Simulation summary

Within GGA-PBEsol, Cd3Zn2S4Te in R3m (remark: without LO-TO splitting) is found to have a highest-frequency Γ mode without LO–TO splitting of 324 cm⁻¹.

Within vdW-DF3-opt2, BaCa2Mg in Fm-3m (remark: without LO-TO splitting) is found to have a highest-frequency Γ mode without LO–TO splitting of 146 cm⁻¹.

Within GGA-PBEsol, IrNiSn4 in P4/mmm (remark: without LO-TO splitting) is found to have a highest-frequency Γ mode without LO–TO splitting of 187 cm⁻¹.

Within HSE, Pb2Cd2S3Se in R-3m (shear strain of +2.4% between the [1-100] and [0001] directions) (remark: without LO-TO splitting) is found to have a highest-frequency Γ mode without LO–TO splitting of 251 cm⁻¹.

Within SevenNet-0 (machine-learned potential), NaAgTe in P63/mmc (remark: without LO-TO splitting) is found to have a highest-frequency Γ mode without LO–TO splitting of 139 cm⁻¹.

Within HSE, SrCaLa2Pt in P4/mmm (remark: without LO-TO splitting) is found to have a highest-frequency Γ mode without LO–TO splitting of 193 cm⁻¹.

NaLiTa2S4 in P-3m1 (-0.5% isotropic strain within the (0001) plane) was studied in PET-OMAD-S (machine-learned potential) (remark: without LO-TO splitting), where its highest-frequency Γ mode without LO–TO splitting equals 378 cm⁻¹.

CaCdOSe in P63mc was studied in r2SCAN+D4 (remark: without LO-TO splitting), where its highest-frequency Γ mode without LO–TO splitting equals 545 cm⁻¹.

BaHOBr in P63mc was studied in r²SCAN (remark: without LO-TO splitting), where its highest-frequency Γ mode without LO–TO splitting equals 3749 cm⁻¹.

Within rVV10, Te2Se in P63mc (at a pressure of 3 GPa) (remark: without LO-TO splitting) is found to have a highest-frequency Γ mode without LO–TO splitting of 189 cm⁻¹.

As measured, PbS (Fm-3m) has a highest zone-centre phonon of 65 cm⁻¹ (at 300 K). Within LDA, galena (PbS) in Fm-3m (remark: without LO-TO splitting) is found to have a highest-frequency Γ mode without LO–TO splitting of 94 cm⁻¹.

Within r²SCAN, Sc2Te3 in P21/m (remark: without LO-TO splitting) is found to have a highest-frequency Γ mode without LO–TO splitting of 267 cm⁻¹.

Within HSE, K2CaHfS4 in P2/m (remark: without LO-TO splitting) is found to have a highest-frequency Γ mode without LO–TO splitting of 316 cm⁻¹.

Within GFN1-xTB (tight binding), InGa3PAs3 in Amm2 (remark: without LO-TO splitting) is found to have a highest-frequency Γ mode without LO–TO splitting of 290 cm⁻¹.

Within PET-MAD-S 1.6 (machine-learned potential), Ga3Al3P2Bi4 in P3m1 (remark: without LO-TO splitting) is found to have a highest-frequency Γ mode without LO–TO splitting of 400 cm⁻¹.

CsYS2 in R-3m was studied in SevenNet-0+D3(BJ) (machine-learned potential) (remark: without LO-TO splitting), where its highest-frequency Γ mode without LO–TO splitting equals 264 cm⁻¹.

Within r2SCAN+D3(BJ), PtZnSi4N4 in P42/mcm (remark: without LO-TO splitting) is found to have a highest-frequency Γ mode without LO–TO splitting of 1349 cm⁻¹.

Within GGA-PBEsol, Li2MgHgF6 in R3 (remark: without LO-TO splitting) is found to have a highest-frequency Γ mode without LO–TO splitting of 436 cm⁻¹.

ordered AlAs0.25Sb0.75 in R3m was studied in GGA-PBEsol (remark: without LO-TO splitting), where its highest-frequency Γ mode without LO–TO splitting equals 353 cm⁻¹.

Within GGA-PBEsol, RuPtGaAl in F-43m (remark: without LO-TO splitting) is found to have a highest-frequency Γ mode without LO–TO splitting of 297 cm⁻¹.

CsSrH2F in P4/mmm was studied in PET-MAD-S 1.6+D3(BJ) (machine-learned potential) (remark: without LO-TO splitting), where its highest-frequency Γ mode without LO–TO splitting equals 1092 cm⁻¹.

Within PET-OMat-S (machine-learned potential), OsSb4 in C2221 (remark: without LO-TO splitting) is found to have a highest-frequency Γ mode without LO–TO splitting of 201 cm⁻¹.

Within r²SCAN, Co3Ag2Ni3 in P3m1 (remark: without LO-TO splitting) is found to have a highest-frequency Γ mode without LO–TO splitting of 292 cm⁻¹.

AuBiOTe in Cmme (at a pressure of 3 GPa) was studied in GGA-PBEsol (remark: without LO-TO splitting), where its highest-frequency Γ mode without LO–TO splitting equals 386 cm⁻¹.

Zn5Se3Te2 in R3m was studied in PET-OMAD-S (machine-learned potential) (remark: without LO-TO splitting), where its highest-frequency Γ mode without LO–TO splitting equals 231 cm⁻¹.

B2NP in P-4m2 was studied in GGA-PBEsol (remark: without LO-TO splitting), where its highest-frequency Γ mode without LO–TO splitting equals 910 cm⁻¹.

Within HSE, CrNi3Zn2 in P4/mmm (at the lattice parameters of MoNi3Zn2) (remark: without LO-TO splitting) is found to have a highest-frequency Γ mode without LO–TO splitting of 258 cm⁻¹.

Within LDA, KCaIrH6 in F-43m (remark: without LO-TO splitting) is found to have a highest-frequency Γ mode without LO–TO splitting of 2025 cm⁻¹.

CaCu2SiSe4 in I-42m was studied in HSEsol (remark: without LO-TO splitting), where its highest-frequency Γ mode without LO–TO splitting equals 433 cm⁻¹.

Within LDA, Ga2S2Te in Cc (remark: without LO-TO splitting) is found to have a highest-frequency Γ mode without LO–TO splitting of 387 cm⁻¹.

ordered Sn0.6Ge0.2Si0.2 in R3m (shear strain of +5.4% between the [1-100] and [0001] directions) was studied in GFN1-xTB (tight binding) (remark: without LO-TO splitting), where its highest-frequency Γ mode without LO–TO splitting equals 373 cm⁻¹.

Within HSE, V2WMo in Fm-3m (on the lattice of Ta2WMo) (remark: without LO-TO splitting) is found to have a highest-frequency Γ mode without LO–TO splitting of 221 cm⁻¹.